PET-MAD-S 1.6 (machine-learned potential) gives ZrWTe$_8$ [P422, #89] a G$_{VRH}$ of 18.93 GPa, a modulus of elasticity (Hill average) of 46.54 GPa, an elastic tensor component C$_{11}$ of 78.08 GPa, an elastic tensor component C$_{12}$ of 14.24 GPa, an elastic tensor component C$_{13}$ of -2.25 GPa and an elastic tensor component C$_{33}$ of 82.98 GPa.

MACE-MPA-0 (machine-learned potential) predicts that MgCdSn$_2$O$_6$ [R3, #146] has a G$_{VRH}$ of 56.49 GPa, a modulus of elasticity (Hill average) of 148.6 GPa, an elastic tensor component C$_{11}$ of 258.5 GPa, an elastic tensor component C$_{12}$ of 120.7 GPa, an elastic tensor component C$_{13}$ of 75.40 GPa and an elastic tensor component C$_{33}$ of 181.8 GPa.

PET-MAD-S 1.6 (machine-learned potential) predicts that HfTa3Si2Ge2 [Pm] has a G$_{VRH}$ of 84.66 GPa, a modulus of elasticity (Hill average) of 219.5 GPa, an isotropic Poisson ratio (VRH) of 0.296, a longitudinal sound speed in the polycrystalline material of 4.944 km/s, a v$_t$ (polycrystal) of 2.660 km/s and a Debye temperature (elastic) of 350.8 K.

As measured, CuO (C2/c) has a shear modulus of 47 GPa (polycrystal, measured elastic data extrapolated to full density) and a Young's modulus of 125 GPa (polycrystal, measured elastic data extrapolated to full density). MACE-MPA-0 (machine-learned potential) gives zinc-blende CuO a G$_{VRH}$ of 11.35 GPa, a modulus of elasticity (Hill average) of 33.13 GPa and a relative total energy (P42/mmc phase taken as zero) of 154.2 meV/atom.

PET-OMat-S (machine-learned potential) gives MnCuZnAl [P4mm] a G$_{VRH}$ of 56.59 GPa, a modulus of elasticity (Hill average) of 146.1 GPa, an elastic tensor component C$_{11}$ of 196.5 GPa, an elastic tensor component C$_{12}$ of 57.19 GPa, an elastic tensor component C$_{13}$ of 103.0 GPa and an elastic tensor component C$_{33}$ of 133.0 GPa.

MACE-MPA-0 (machine-learned potential) predicts that Pb2HfNbO6 [P4/mmm] has a G$_{VRH}$ of 55.66 GPa, a modulus of elasticity (Hill average) of 150.1 GPa, an elastic tensor component C$_{11}$ of 238.2 GPa, an elastic tensor component C$_{12}$ of 153.7 GPa, an elastic tensor component C$_{13}$ of 103.9 GPa and an elastic tensor component C$_{33}$ of 285.6 GPa.

MEAM (force field) gives Co7Cu [C2/m] a G$_{VRH}$ of 80.50 GPa, a modulus of elasticity (Hill average) of 210.8 GPa, an isotropic Poisson ratio (VRH) of 0.309, a longitudinal sound speed in the polycrystalline material of 5.756 km/s, a v$_t$ (polycrystal) of 3.024 km/s and a Debye temperature (elastic) of 449.7 K.

CHGNet 0.3.0 (machine-learned potential) gives CoZnOSe [P3m1, #156] a G$_{VRH}$ of 16.48 GPa, a modulus of elasticity (Hill average) of 45.59 GPa, an elastic tensor component C$_{11}$ of 86.29 GPa, an elastic tensor component C$_{12}$ of 59.33 GPa, an elastic tensor component C$_{13}$ of 50.50 GPa and an elastic tensor component C$_{33}$ of 91.55 GPa.